Calculated properties

When Hf₆BSnSi (P6̄) is calculated with PET-OMat-S (machine-learned potential), the shear modulus (Hill average) is 68.81 GPa, the Young's modulus (Hill average) is 174.9 GPa, the elastic constant C11 is 206.3 GPa, the elastic constant C12 is 74.16 GPa, the elastic constant C13 is 97.90 GPa and the elastic constant C33 is 191.2 GPa. We ran PBE on CsLuAg8Sb4 (C2/m) and found that its mean distance from the Cs site to its 12 nearest neighbours is 3.625 Å. When Heusler AlRu₂Ti (Fm3̄m) is calculated with r2SCAN, the volume is 14 Å³ per atom. We ran PET-OMat-S (machine-learned potential) on Mo₂Zr₃N₅ (R3̄m) and found that its shear modulus (Hill average) is 82.24 GPa, its Young's modulus (Hill average) is 222.8 GPa, its elastic constant C11 is 342.0 GPa, its elastic constant C12 is 223.5 GPa, its elastic constant C13 is 189.2 GPa and its elastic constant C33 is 418.0 GPa. We ran optB88-vdW on MgGe2ZrO5 (P3m1) (remark: doubtful) and found that its mean electron mass is 0.74 electron masses. We ran PBE on AuCu9Ga2 (P3m1) (+0.8% biaxial strain in the (0001) plane) and found that its strain normal to the (0001) plane is -0.711 %. When InAl2N3 (P3m1) is calculated with PET-OMat-S (machine-learned potential), the lowest optical phonon at the zone centre (negative if imaginary) is 113.2 cm⁻¹. We ran r2SCAN+rVV10 on Sn₂AsI (Pmc2₁) ([001] axis strained uniaxially by -2.4%) and found that its density of states within about 0.2 eV of the Fermi level is 0.175 states/eV per atom. When YGa2AlN4 (R3m) is calculated with SevenNet-l3i5 (machine-learned potential), the volume is 11 Å³ per atom. When ordered Sn₀.₁Si₀.₄Ge₀.₅ (I4̄m2) ((001) in-plane biaxial strain of -3.6%, no out-of-plane cell relaxation) is calculated with PBEsol, the energy relative to the unstrained cell is 34.98 meV/atom and the mean in-plane stress, positive in tension is -7.376 GPa. We ran HSE06@PBE on ordered Cd₀.₂₅Zn₀.₇₅S (Cm) (under 12 GPa pressure) and found that its calculated band gap is 3.2 eV. In experiments on Cd0.25Zn0.75S (alloy, P63mc), the band gap is 3.2 eV (film, optical absorption). We ran PBE on V₂HF (P4̄m2) and found that its volume is 10 Å³ per atom. When ZnNi₃Fe₂ (P4/mmm) is calculated with PBEsol (remark: doubtful), the energy of formation is -0.1 eV per atom. We ran PBE+D3(BJ) on Ga₂In₂SSe₃ (P3m1) and found that its hole mass (harmonic mean over directions) is 0.305 m_e, its shear modulus (Hill average) is 16.79 GPa, its Young's modulus (Hill average) is 42.35 GPa, its elastic constant C11 is 77.62 GPa and its elastic constant C12 is 22.87 GPa. When CoRh (R3̄m) is calculated with PBE, the volume is 13 Å³ per atom. When NbPF (Cmmm) is calculated with PW91, the density of states within about 0.2 eV of the Fermi level is 0.464 states/eV per atom.